First-principles data

Compound  Space group  System  Theory  Remark  Mean atomic volume [Å^3/atom]  experimental value
InAl2N2As  P3m1  -  r²SCAN  -  15  -
Sc3Te2Se2  C2/m  -  r²SCAN  -  25  -
Ag3HfF7  Cm  -1.2% uniaxial strain parallel to [100]  SevenNet-0 (machine-learned potential)  -  16  -
delta3-MoN  -  under an applied pressure of 15 GPa  PET-MAD-S 1.6 (machine-learned potential)  -  10  MoN (P63mc) at ambient pressure: volume 10.01 Å³/atom (diffraction)
Ti2GaN  R-3m  -  HSE  -  13  -
In5AlP5Sb  P3m1  -1% uniaxial strain along [1-100]  GFN1-xTB (tight binding)  -  26  -
MoCo2Pt  I4/mmm  -  MACE-MPA-0 (machine-learned potential)  -  13  -
Pt3CuZn4  Cmcm  -  PET-OMat-S (machine-learned potential)  -  14  -
MgYRh2Ga2  P-3m1  -  LDA  -  17  -
zinc-blende CdSe  -  ε_biax = +0.8% in the (110) plane  GGA-PBEsol  -  28  unstrained CdSe (P63mc): volume 28.05 Å³/atom (diffraction)
MgZn2HgSe4  Fmm2  -  r²SCAN  -  25  -
hcp Al  P63/mmc  -  MACE-MPA-0 (machine-learned potential)  -  16  Al (Fm-3m): volume 16.60 Å³/atom (diffraction)
β-SnSe  Cmcm  ε_biax = +3% in the (001) plane  r2SCAN+rVV10  -  28  unstrained SnSe (Fm-3m): volume 27.27 Å³/atom (diffraction)
Au12In3Sb  Fmm2  -  r²SCAN  -  19  -
BaTaO3  Pm-3m  -  PBEsol+U  -  14  -
hcp Cu  -  -  BLYP  -  13  Cu (Fm-3m): volume 11.49 Å³/atom (180 K, diffraction)
W2CoAl3  R-3m  -  EAM (force field)  doubtful: it relaxed to a cell whose proportions differ from the given one's by over 8%  15  -
TiV2Co  Immm  -  r²SCAN  -  13  -
chalcopyrite MgGeAs2  -  ε_biax = +2.4% in the (100) plane  GGA-PBEsol  -  25  -
SrIr2O6  P-31m  -  GGA-PBEsol  doubtful  14  -
Zr3TiC2Sn2  P3m1  +3.6% uniaxial strain parallel to [11-20]  r²SCAN  -  18  -
L1₂-ordered Pt3Ag  -  -0.5% uniaxial strain parallel to [110]  r²SCAN  -  16  unstrained Pt3Ag (Pm-3m): volume 14.83 Å³/atom (diffraction)
Cu2HgGa2S5  Cm  -  r²SCAN  -  20  -
MgIn2SnN4  Pmm2  -  WC  -  14  -